First-principles data

At the r²SCAN level, EuPd5 (F-43m) (remark: without LO-TO splitting) shows a highest Γ-point phonon frequency of 285 cm^-1.
According to SevenNet-l3i5 (machine-learned potential), CoNiCu3 (Imm2) has a min. optical phonon freq. at Γ (imag. as negative) of 91.98 cm^-1.
According to HSE, ordered In0.5Al0.5As0.5Sb0.5 (P4/mmm) (lattice fixed to that of InGaAsSb) has a computed Eg of 0.00 eV.
According to HSE03, CuGd2O4 (I4/mmm) has a maximum spin magnetic moment on a single atom of 6.842 Bohr magnetons.
According to GGA-PBEsol, IrPt5 (C2/m) (at 16 GPa) has a bulk modulus K of 386 GPa.
According to r²SCAN-L, HgPbS2 (C2/m) has a N(E) within ~0.2 eV of EF of 0.042 states/eV per atom.
According to r²SCAN+rVV10, cubic perovskite FeO3Sr (Pm-3m) has a N(E) within ~0.2 eV of EF of 0.164 states/eV per atom, a spin polarization around the Fermi energy of 16.85 % and a maximum spin magnetic moment on a single atom of 3.369 Bohr magnetons. In experiments on it, the ordered moment is 2.96 μB (cubic perovskite, single crystal, for Fe, 2 K, single-crystal neutron diffraction).
According to vdW-DF2, CeFO (P4/nmm) has a net spin moment of 0.33 μ_B/atom.